DFT results

Cu2GaFeO4 [P-6m2, No. 187], shear strain of +1.5% between the [1-100] and [0001] directions
functional: PBEsol+DMFT
calculated band-gap energy: 1.6 eV
experiment: CuGa0.5Fe0.5O2 (alloy, delafossite, R-3m): optical gap 3.4 eV (film, direct)

Au5AgSb [P4/mmm, No. 123], -1.5% biaxial strain parallel to (100)
functional: vdW-DF
D(E) averaged from about 0.2 eV below to about 0.2 eV above EF: 0.391 states/eV per atom
E_strain: 1.842 meV per atom
direction-averaged in-plane stress σip (positive for tension): -0.964 GPa

Sr4Ga6O12S [I-43m, No. 217]
functional: DFT-PBEsol
static εr: 13

ZnLuAlSe4 [I-4, No. 82]
functional: DFT-HSE06
volume: 28 Å^3/atom

C4H8N3O4P [P1, No. 1]
functional: DFT (LDA)
harmonic mean of the directional hole effective masses: 5.053 m_e

AgNi3Cu3Al [R3m, No. 160]
functional: DFT-HSE06
calculated band-gap energy: 0.0 eV

C18H12 [C2/c], at 2 GPa
functional: r2SCAN+D3(BJ)
volume: 8 Å^3/atom
experiment: C18H12 (C2/c) at ambient pressure: volume 9.49 Å³/atom (125 K, diffraction)

CSe2 [P42/mnm]
functional: DFT (LDA)
volume: 26 Å^3/atom

TiCo5Al4 [P4/mmm, No. 123], +3% [110] uniaxial strain
functional: DFT-r2SCAN
D(E) averaged from about 0.2 eV below to about 0.2 eV above EF: 0.406 states/eV per atom
degree of spin polarisation around EF: 56.94 %
maximum atom-resolved spin moment: 0.706 Bohr magnetons

CsInZnSe2 [Cmme, No. 67]
functional: r2SCAN+D4
E_form: -0.8 eV per atom

TaTiNb5Pd [Immm]
functional: PET-MAD-S 1.6 (machine-learned potential)
lowest zone-center optical phonon frequency (negative if imaginary): 103.0 1/cm

CaIn2I4 [C2/m, No. 12]
functional: PET-MAD-S 1.6 (machine-learned potential)
lowest zone-center optical phonon frequency (negative if imaginary): 25.99 1/cm

BaCrS2 [P4/nmm, No. 129], magnetic configuration: parallel
functional: PBEsol+SOC
maximum atom-resolved spin moment: 3.365 Bohr magnetons
maximum on-site orbital magnetic moment (absolute value): 0.013 Bohr magnetons

Ca2MnO3 [Immm, No. 71], +3.6% [010] uniaxial strain, lateral dimensions fixed
functional: OFR2
maximum atom-resolved spin moment: 4.434 Bohr magnetons

MgPt2Ni [P4/mmm, No. 123], spin-restricted
functional: DFT-HSE06
D(E) averaged from about 0.4 eV below to about 0.4 eV above EF: 0.697 states/eV per atom

CoAg8 [I4/mmm]
functional: DFT-r2SCAN
E_form: 0.1 eV per atom